First-principles data

[r2SCAN+rVV10] NaC4Bi2Se (P2/m): total magnetic moment per atom = 0.00 μB/atom
[r2SCAN+rVV10] LiPtZn2 (Fm-3m): total magnetic moment per atom = 0.00 μB/atom
[DFT (r2SCAN)] Sc15Hf6Hg4Cd2B36 (C2/m): total magnetic moment per atom = 0.00 μB/atom
[r2SCAN+rVV10] BaSrCrTaO6 (F-43m): total magnetic moment per atom = 0.00 μB/atom
[r2SCAN+rVV10] Zr6HgAl6C9Sb2 (P-3m1): total magnetic moment per atom = 0.00 μB/atom
[DFT (r2SCAN)] PdB (Cmcm): total magnetic moment per atom = 0.00 μB/atom
[DFT (r2SCAN)] Cu2SiO3 (Cmc21): total magnetic moment per atom = 0.00 μB/atom
[DFT (r2SCAN)] NaCu4Rh8O16 (P-6m2) (remark: the magnetic order is undecided): total magnetic moment per atom = 0.10 μB/atom
[DFT (r2SCAN)] Mo10As7 (Pm): total magnetic moment per atom = 0.00 μB/atom
[r2SCAN+U+rVV10] Pb2NiF6 (P-3) (remark: the magnetic order is undecided): total magnetic moment per atom = 0.22 μB/atom
[DFT (r2SCAN)] SeS (R-3): total magnetic moment per atom = 0.00 μB/atom
[DFT (r2SCAN)] Re3TcC2 (Pmc21): total magnetic moment per atom = 0.00 μB/atom
[r2SCAN+rVV10] Li7O2Cl3 (I4/mmm): total magnetic moment per atom = 0.00 μB/atom
[DFT (r2SCAN)] RbGeB3O7 (Pna21): total magnetic moment per atom = 0.00 μB/atom
[r2SCAN+rVV10] Sr4CdCl10 (I4/m): total magnetic moment per atom = 0.00 μB/atom
[DFT (r2SCAN)] NiPd2Te2 (C2): total magnetic moment per atom = 0.00 μB/atom
[DFT (r2SCAN)] CsTb7Ni4Cu12Si14Sb2 (P4mm) (remark: 4f moments left out): total magnetic moment per atom = 0.00 μB/atom
[DFT (r2SCAN)] Sc3W2Si4 (P41212): total magnetic moment per atom = 0.00 μB/atom
[r2SCAN+rVV10] double perovskite NaBa2IO6: total magnetic moment per atom = 0.00 μB/atom
[r2SCAN+rVV10] dolomite-type SrSn(BO3)2: total magnetic moment per atom = 0.00 μB/atom
[r2SCAN+U+rVV10] CuRe2O8 (P-1) (remark: the magnetic order is undecided): total magnetic moment per atom = 0.09 μB/atom; vs experiment: CuRe2O8 (C2/m): saturation moment per atom = 0.09091 μB (powder, 2 K, VSM M-H curve to 9 T)
[DFT (r2SCAN)] BaSr2O3 (Immm): total magnetic moment per atom = 0.00 μB/atom
[DFT (r2SCAN)] Cr2WMo2O12 (Pbcn): total magnetic moment per atom = 0.00 μB/atom
[DFT (r2SCAN)] MgNiIn (F-43m): total magnetic moment per atom = 0.00 μB/atom